Calculated properties

Formula  Symmetry  System  Theory  Volume [Å³/atom]  measured
rhombohedral zinc carbodiimide (ZnCN2)  R-3m  -1% uniaxial strain along [1-100]  rev-vdW-DF2  10.7  unstrained ZnCN2 (I-42d): volume 13.16 Å³/atom (293 K, diffraction)
monoclinic Sb2TeSe2  C2/m  -  r²SCAN+D3(BJ)  29.1  Sb2TeSe2 (R3m): volume 28.79 Å³/atom (diffraction)
orthorhombic iodine(V) fluoride (IF5)  Cmc21  +3% biaxial strain in the (001) plane  r²SCAN+D3(BJ)  16.3  unstrained IF5 (C2/c): volume 15.91 Å³/atom (diffraction)
hexagonal Mo-Pd compound MoPd7  P-6m2  -  optB86b-vdW  14.9  -